Computed values

wolframite-type indium tantalate by DFT (r2SCAN) -> lattice constant a 4.842 Å, lattice constant b 5.803 Å, lattice constant c 5.172 Å, cell angle β 91.32 degrees; vs experimental value: a = 4.832 Å (powder XRD, on the paper's own axes)
Heusler alloy Ru2TiGe by SCAN -> lattice constant a 6.017 Å; vs experimental value: a = 6.034 Å (polycrystal, 300 K, powder X-ray diffraction)
C-type lutetium oxide by DFT (LDA) -> lattice constant a 10.209 Å; vs experimental value: a = 10.391 Å
dysprosium oxide in Ia-3 by vdW-DF2 -> lattice constant a 10.852 Å; vs experimental value: a = 10.65 Å (D5_3 (bixbyite type), diffraction)
chalcopyrite zinc tin arsenide in I-42d by BLYP -> lattice constant a 6.065 Å, lattice constant c 12.170 Å; vs experimental value: a = 5.851, c = 11.704 Å (chalcopyrite, 298 K)
LiAlSi2O6 in C2/c by r²SCAN+D4 -> lattice constant a 9.467 Å, lattice constant b 8.362 Å, lattice constant c 5.209 Å, cell angle β 110.37 degrees; vs experimental value: a = 9.465, b = 8.393, c = 5.219 Å (single crystal, single-crystal XRD at ambient pressure, on the paper's own axes)
rubidium carbonate in P21/c by DFT (r2SCAN) -> lattice constant a 5.875 Å, lattice constant b 10.059 Å, lattice constant c 7.406 Å, cell angle β 98.25 degrees
Rb(H2SeO3)(HSeO3) in P212121 by HSEsol -> lattice constant a 5.906 Å, lattice constant b 6.254 Å, lattice constant c 17.674 Å; vs experimental value: a = 5.899, b = 6.243, c = 17.909 Å (diffraction, on the paper's own axes)
titanium dibromide in P-3m1 by PBE+D3 -> lattice constant a 3.579 Å, lattice constant c 6.464 Å; vs experimental value: a = 3.629, c = 6.492 Å (CdI2 type)
CsCl-type ZrIr by r²SCAN+rVV10 -> lattice constant a 3.283 Å; vs experimental value: a = 3.318 Å (diffraction)
alpha-gadolinium by optB88-vdW -> lattice constant a 3.587 Å, lattice constant c 5.723 Å; vs experimental value: a = 3.64, c = 5.78 Å (293 K)
tetragonal bismuth oxybromide in P4/nmm by RPBE (remark: it relaxed far from the starting structure) -> lattice constant a 3.986 Å, lattice constant c 10.441 Å; vs experimental value: a = 3.93 Å (tP6)
Hf3Ge2 in P4/mbm by hybrid DFT (HSE06) -> lattice constant a 7.086 Å, lattice constant c 3.715 Å; vs experimental value: a = 7.06, c = 3.72 Å (U3Si2 type)
zirconium silicate in I41/amd by vdW-DF-cx -> lattice constant a 6.623 Å, lattice constant c 6.002 Å; vs experimental value: a = 6.604, c = 6.006 Å (zircon, natural, annealed 1 h at 1100 C in borate flux, X-ray powder diffraction)
hexagonal Pd2Ge in P-62m by DFT-PBE -> lattice constant a 6.763 Å, lattice constant c 3.509 Å; vs experimental value: a = 6.712, c = 3.408 Å (Fe2P type)
Pd(IO3)2 in Pbca by r²SCAN+D3 -> lattice constant a 5.889 Å, lattice constant b 6.005 Å, lattice constant c 14.904 Å; vs experimental value: a = 5.839, b = 6.037, c = 15.071 Å (293 K, diffraction, on the paper's own axes)
YAl2 in Fd-3m by PBE0 -> lattice constant a 7.855 Å; vs experimental value: a = 7.86 Å (MgCu2 type (C15))
wurtz-stannite copper zinc silicon sulfide by rev-vdW-DF2 -> lattice constant a 7.338 Å, lattice constant b 6.428 Å, lattice constant c 6.144 Å; vs experimental value: a = 7.437, b = 6.4, c = 6.139 Å (single crystal, 296 K, single-crystal X-ray diffraction, on the paper's own axes)
Fe3Si in Fm-3m by revPBE -> lattice constant a 5.635 Å; vs experimental value: a = 5.64 Å
Nb2CAs MAX phase in P63/mmc by rVV10 -> lattice constant a 3.368 Å, lattice constant c 12.067 Å; vs experimental value: a = 3.31, c = 11.9 Å (MAX phase)
Pb7Bi4Se13 in C2/m by optB86b-vdW -> lattice constant a 14.149 Å, lattice constant b 4.242 Å, lattice constant c 23.667 Å, cell angle β 96.79 degrees; vs experimental value: a = 13.991, b = 4.262, c = 23.432 Å (300 K, on the paper's own axes)
gold by r²SCANh -> lattice constant a 4.119 Å; vs experimental value: a = 4.08 Å (fcc)
Ni in Fm-3m by r²SCAN+rVV10 -> lattice constant a 3.466 Å; vs experimental value: a = 3.524 Å (cubic)
HfAu3 in Pmmn by vdW-DF3-opt2 -> lattice constant a 4.813 Å, lattice constant b 6.059 Å, lattice constant c 4.912 Å
LuCo3 in R-3m by PBE0 -> lattice constant a 5.122 Å, lattice constant c 23.801 Å; vs experimental value: a = 4.955, c = 24.101 Å (PuNi3 type, X-ray diffraction)
C14 zirconium dialuminide in P63/mmc by HSE06+D3 -> lattice constant a 5.200 Å, lattice constant c 8.579 Å; vs experimental value: a = 5.275, c = 8.736 Å (C14)
K2AgVS4 in Fddd by DFT-PBEsol -> lattice constant a 5.687 Å, lattice constant b 12.838 Å, lattice constant c 22.057 Å; vs experimental value: a = 5.807, b = 12.939, c = 22.296 Å (diffraction, on the paper's own axes)
Tl2SeO4 in Pnma by BEEF-vdW (remark: it relaxed far from the starting structure) -> lattice constant a 8.315 Å, lattice constant b 6.113 Å, lattice constant c 11.908 Å; vs experimental value: a = 7.939, b = 6.084, c = 10.965 Å (diffraction, on the paper's own axes)
Ca5(BO3)3F in Cm by MS2 -> lattice constant a 8.123 Å, lattice constant b 16.043 Å, lattice constant c 3.539 Å, cell angle β 100.81 degrees; vs experimental value: a = 8.129, b = 16.051, c = 3.539 Å (diffraction structure determination, on the paper's own axes)
gamma-Si3N4 in Fd-3m by vdW-DF-cx -> lattice constant a 7.764 Å; vs experimental value: a = 7.8 Å (γ, powder, X-ray diffraction)
CsTi3Bi5 in P6/mmm by B3LYP -> lattice constant a 5.830 Å, lattice constant c 10.401 Å
cerussite (PbCO3) in Pnma by vdW-DF2 -> lattice constant a 6.338 Å, lattice constant b 5.315 Å, lattice constant c 8.684 Å; vs experimental value: a = 6.141, b = 5.179, c = 8.492 Å (diffraction, on the paper's own axes)